Simulation summary

According to DFT-r2SCAN, rhombohedral HfZrRh<sub>2</sub>Sb<sub>2</sub> (space group No. 160) has an electronic permittivity of 14.8, an ionic permittivity of 6.30, a refractive index of 3.85, a birefringence of 0.003, a reflectance below the gap of 0.346 and an electronic polarisability of 24.3 Å³ per formula unit.

According to r²SCAN+rVV10 and PBEsol+U, MnSbSe2Br (space group Pnma) has an electronic permittivity of 10.2, an ionic permittivity of 17.0, a refractive index of 3.19, a birefringence of 0.623, a reflectance below the gap of 0.273 and an electronic polarisability of 22.6 Å³ per formula unit.

At the DFT-r2SCAN level, alpha-BaZn<sub>2</sub>As<sub>2</sub> (space group No. 62) shows an electronic permittivity of 12.5, an ionic permittivity of 10.2, a refractive index of 3.53, a birefringence of 0.074, a reflectance below the gap of 0.312 and an electronic polarisability of 21.9 Å³ per formula unit.

At the DFT-r2SCAN level, orthorhombic KSc<sub>2</sub>F<sub>7</sub> (space group No. 65) shows an electronic permittivity of 2.29, an ionic permittivity of 6.81, a refractive index of 1.51, a birefringence of 0.032, a reflectance below the gap of 0.042 and an electronic polarisability of 10.0 Å³ per formula unit.

According to DFT-HSE06, huntite-type yttrium aluminum borate has an electronic permittivity of 3.01, a refractive index of 1.74, a birefringence of 0.073, a reflectance below the gap of 0.072 and an electronic polarisability of 17.2 Å³ per formula unit. When it is measured, the refractive index is 1.7553 (at 1064 nm, in the basal plane) and the size of the birefringence is 0.0684 (at 1064 nm).

According to DFT-r2SCAN, Ba3YB9O18 (space group P63/m) (remark: has imaginary modes) has an electronic permittivity of 2.83, a refractive index of 1.68, a birefringence of 0.111, a reflectance below the gap of 0.065, an electronic polarisability of 34.4 Å³ per formula unit and a highest polar longitudinal frequency of 1524 cm-1.

At the DFT-HSE06 level, Ca2(C2O4)Cl2·2H2O (space group C2/m) shows an electronic permittivity of 2.69, a refractive index of 1.64, a birefringence of 0.139, a reflectance below the gap of 0.059 and an electronic polarisability of 16.2 Å³ per formula unit. In experiments on it, the refractive index is 1.645 (at 589 nm, middle principal value, optical mineralogy).

According to DFT-HSE06, trigonal ZnMnTeO<sub>6</sub> (space group No. 163) has an electronic permittivity of 4.73, a refractive index of 2.18, a birefringence of 0.355, a reflectance below the gap of 0.137 and an electronic polarisability of 12.8 Å³ per formula unit.

According to DFT-HSE06, rhombohedral BaGa<sub>2</sub>As<sub>2</sub>O<sub>7</sub> (space group No. 155) has an electronic permittivity of 2.93, a refractive index of 1.71, a birefringence of 0.088, a reflectance below the gap of 0.069 and an electronic polarisability of 19.4 Å³ per formula unit.

According to DFT-HSE06, triclinic LuMoO<sub>4</sub>Br (space group No. 2) has an electronic permittivity of 3.68, a refractive index of 1.92, a birefringence of 0.087, a reflectance below the gap of 0.099 and an electronic polarisability of 13.5 Å³ per formula unit.

At the DFT-HSE06 level, monoclinic CsTiBr<sub>3</sub> (space group No. 12) shows an electronic permittivity of 3.33, a refractive index of 1.82, a birefringence of 0.149, a reflectance below the gap of 0.085 and an electronic polarisability of 16.8 Å³ per formula unit.

According to DFT-r2SCAN, monoclinic PrHo<sub>3</sub>S<sub>6</sub> (space group No. 11) has an electronic permittivity of 6.35, an ionic permittivity of 9.21, a refractive index of 2.52, a birefringence of 0.041, a reflectance below the gap of 0.187 and an electronic polarisability of 36.0 Å³ per formula unit.

At the DFT-HSE06 level, monoclinic Bi2FeSnO6 (space group P21/c, No. 14) shows an electronic permittivity of 5.58, a refractive index of 2.36, a birefringence of 0.068, a reflectance below the gap of 0.164 and an electronic polarisability of 18.8 Å³ per formula unit.

According to DFT-HSE06, monoclinic BaCoTeO<sub>5</sub> (space group No. 15) has an electronic permittivity of 3.68, a refractive index of 1.92, a birefringence of 0.072, a reflectance below the gap of 0.099 and an electronic polarisability of 13.0 Å³ per formula unit.

According to r²SCAN and HSE06, tetragonal MnInAlS<sub>4</sub> (space group No. 82) has an electronic permittivity of 4.88, an ionic permittivity of 2.88, a refractive index of 2.21, a birefringence of 0.021, a reflectance below the gap of 0.142 and an electronic polarisability of 21.9 Å³ per formula unit.

At the DFT-HSE06 level, orthorhombic thallium manganese chloride (space group No. 62) shows an electronic permittivity of 3.82, a refractive index of 1.95, a birefringence of 0.023, a reflectance below the gap of 0.104 and an electronic polarisability of 14.2 Å³ per formula unit. When TlMnCl3 (G0, cubic perovskite, Pm-3m) is measured, the refractive index is 1.9527 (at 546.1 nm, 337 K).

According to r²SCAN and HSE06, hexagonal CaFeOS (space group No. 186) has an electronic permittivity of 5.04, an ionic permittivity of 6.11, a refractive index of 2.24, a birefringence of 0.289, a reflectance below the gap of 0.147 and an electronic polarisability of 9.32 Å³ per formula unit.

At the DFT-HSE06 level, Li2Al2Si3O10·2H2O (space group Fdd2) shows an electronic permittivity of 2.21, a refractive index of 1.49, a birefringence of 0.009, a reflectance below the gap of 0.038 and an electronic polarisability of 18.1 Å³ per formula unit.

According to DFT-HSE06, IrPSe (space group Pca21) has an electronic permittivity of 13.0, a refractive index of 3.60, a birefringence of 0.062, a reflectance below the gap of 0.320 and an electronic polarisability of 9.48 Å³ per formula unit.

According to DFT-HSE06, rhombohedral TlBe<sub>2</sub>(BO<sub>3</sub>)F<sub>2</sub> (space group No. 155) has an electronic permittivity of 2.59, a refractive index of 1.61, a birefringence of 0.055, a reflectance below the gap of 0.055 and an electronic polarisability of 9.27 Å³ per formula unit.

According to DFT-HSE06, cubic strontium lutetium oxide (space group No. 227) has an electronic permittivity of 3.38, a refractive index of 1.84, a birefringence of 0.000, a reflectance below the gap of 0.087 and an electronic polarisability of 11.7 Å³ per formula unit.

According to DFT-HSE06, Cs2K2TeO5 (space group P42/mnm) has an electronic permittivity of 2.84, a refractive index of 1.68, a birefringence of 0.044, a reflectance below the gap of 0.065 and an electronic polarisability of 18.4 Å³ per formula unit.

At the DFT-r2SCAN level, tetragonal ReGaSi (space group No. 129) shows an electronic permittivity of 19.5, an ionic permittivity of 24.5, a refractive index of 4.42, a birefringence of 0.307, a reflectance below the gap of 0.398 and an electronic polarisability of 8.39 Å³ per formula unit.

According to DFT-r2SCAN, sodalite-type tetracalcium trialuminate has an electronic permittivity of 2.60, an ionic permittivity of 3.76, a refractive index of 1.61, a birefringence of 0.000, a reflectance below the gap of 0.055 and an electronic polarisability of 28.2 Å³ per formula unit.